Computed values

La2Ag7Al3 (P2/m, No. 10) was studied in r²SCAN, where its second-order elastic constant C11 equals 135 GPa, its second-order elastic constant C12 equals 66.1 GPa, its second-order elastic constant C13 equals 57.7 GPa, its second-order elastic constant C22 equals 156 GPa, its second-order elastic constant C23 equals 60.1 GPa and its second-order elastic constant C33 equals 139 GPa.

V4Mo (R-3m, No. 166) was studied in r²SCAN, where its N_3d(E_F) of V in states/(eV·V atom) equals 1.23 and its N_4d(E_F) of Mo in states/(eV·Mo atom) equals 0.50.

Within r2SCAN+rVV10, claudetite (As2O3) (P21/c) is found to have a m_e* of 0.92 mₑ.

Within r2SCAN+rVV10, CeAg2Se3 (P21/m, No. 11) is found to have an electron occupation of the 4d subshell per silver atom of 9.8, an occupied Ag 4d band center relative to the valence band maximum of -3.73 eV, an electron occupation of the 5d subshell per cerium atom of 2.1, an electron occupation of the 4f subshell per cerium atom of 1.1, an occupied Ce 4f band center relative to the valence band maximum of -1.02 eV and an electron occupation of the 4p subshell per selenium atom of 4.6.

Within r²SCAN, Y3Ni2PdIn3 (P-62m, No. 189) is found to have a modulus of rigidity (G) of 34.5 GPa, a tensile modulus of 92.1 GPa, a Poisson's ratio σ of 0.34, a D_calc of 7.44 g cm⁻³, a bulk modulus under hydrostatic loading of 93.2 GPa and an A_U of 1.0.

Within r2SCAN+rVV10, MnCrS4 (P2/m, No. 10) is found to have a Mn–S nearest-neighbor distance of 2.34 angstrom and a Cr–S nearest-neighbor distance of 2.36 angstrom.

Within r2SCAN+rVV10, Nb6HI11 (Pccn, No. 56) is found to have an average volume per atom of 33.2 Å³ per atom. Experimentally, Nb6HI11 (Pna21) has a volume of 32.83 Å³/atom (diffraction).

Within r²SCAN, YRu2Ga2C (P4/mmm) is found to have a N_4d(E_F) of Y in states/(eV·Y atom) of 0.93, a N_4d(E_F) of Ru in states/(eV·Ru atom) of 0.58, a N_4s(E_F) of Ga in states/(eV·Ga atom) of 0.036, a N_4p(E_F) of Ga in states/(eV·Ga atom) of 0.28 and a N_2p(E_F) of C in states/(eV·C atom) of 0.23.

farringtonite-type MgCo2(PO4)2 was studied in r2SCAN+U, where its E_hull equals 0.0 meV/atom and its D_calc equals 3.45 g cm⁻³.

CsCmNb2O7 (Pmc21, No. 26) was studied in r²SCAN, where its E_hull equals 14 meV/atom, its atomization energy per atom equals 6.42 eV per atom, its D_calc equals 6.70 g cm⁻³, its net magnetisation equals 0.00 μB per formula unit and its formation enthalpy with spin-orbit coupling equals -3.034 eV per atom.

C18H10O4 (P-1) was studied in r2SCAN+rVV10, where its Bader volume averaged over C sites equals 9.9 Å^3, its Bader volume averaged over H sites equals 6.4 Å^3 and its Bader volume averaged over O sites equals 16.5 Å^3.

Within r²SCAN, Na3Ca2AmO6 (C2/m, No. 12) is found to have an EFG V_zz (Ca) of 2.42 ×10²¹ V/m², an asymmetry parameter η of the Ca EFG tensor of 0.12, a Ca quadrupolar coupling constant C_Q (absolute value) of 2.39 MHz and a highest-frequency Ca NQR line of 0.511 MHz.

Within r²SCAN, Hf6ZnGa (P4/mmm, No. 123) is found to have a spectral reflectance R(λ) at 450 nm of 57 %, a spectral reflectance R(λ) at 550 nm of 63 %, a spectral reflectance R(λ) at 633 nm of 61 % and a spectral reflectance R(λ) at 650 nm of 60 %.

Within r²SCAN, La3Ni2As2N3 (I4/mmm, No. 139) is found to have a mean ε2 over 800–2500 nm (interband only, no Drude term) of 6.7.

Ag2SiTeS4 (P1, No. 1) was studied in r2SCAN+rVV10, where its modulus of rigidity (G) equals 14.1 GPa, its tensile modulus equals 38.3 GPa, its Poisson's ratio σ equals 0.35, its D_calc equals 4.77 g cm⁻³, its bulk modulus under hydrostatic loading equals 37.4 GPa and its A_U equals 2.0.

Rb2BaPbSb2 (Pmc21, No. 26) was studied in r2SCAN+rVV10, where its E_hull equals 0.0 meV/atom, its atomization energy per atom equals 2.83 eV per atom, its D_calc equals 5.22 g cm⁻³ and its formation enthalpy with spin-orbit coupling equals -0.733 eV per atom.

Within r²SCAN, MgPdZn (Imma, No. 74) is found to have an EFG V_zz (Mg) of 0.58 ×10²¹ V/m², an asymmetry parameter η of the Mg EFG tensor of 0.51, a Mg quadrupolar coupling constant C_Q (absolute value) of 2.80 MHz, a highest-frequency Mg NQR line of 0.803 MHz, an EFG V_zz (Pd) of -11.3 ×10²¹ V/m² and an asymmetry parameter η of the Pd EFG tensor of 0.11.

Sc4Ru3Rh (I4/mmm, No. 139) was studied in r²SCAN, where its Bader volume averaged over Sc sites equals 10.0 Å^3, its Bader volume averaged over Ru sites equals 22.6 Å^3 and its Bader volume averaged over Rh sites equals 22.6 Å^3.

Within r2SCAN+rVV10, PtNb8S20 (C2/m) is found to have a second-order elastic constant C11 of 62.3 GPa, a second-order elastic constant C12 of 19.3 GPa, a second-order elastic constant C13 of 30.2 GPa, a second-order elastic constant C22 of 177 GPa, a second-order elastic constant C23 of 21.7 GPa and a second-order elastic constant C33 of 64.1 GPa.

samarium dihydride (Fm-3m, No. 225) was studied in r²SCAN, where its mean atoms-in-molecules (AIM) charge on Sm equals 1.61 e and its mean atoms-in-molecules (AIM) charge on H equals -0.80 e.

Within r²SCAN, MgHf2CoIr2Al2 (P-4m2, No. 115) is found to have a N(E_F) including spin-orbit coupling of 0.37 per eV per atom and a cohesive energy with SOC of 5.55 eV per atom.

Within r²SCAN, Nd2SiO4Se (Pbcm, No. 57) is found to have an energy spacing of the two uppermost valence bands of 0.00 eV.

Within r2SCAN + SOC, Tl2HgCl3F (Immm, No. 71) is found to have a VB spin splitting of 0.00 meV, a coefficient α of the SOC-induced valence-band spin splitting of 0.00 eV Å, an energy separation of the spin-split conduction bands of 0.00 meV and a conduction band spin splitting parameter α_c of 0.00 eV Å.

Within r2SCAN+rVV10, C18H14O4 (P-1, No. 2) is found to have an average volume per atom of 9.0 Å³ per atom.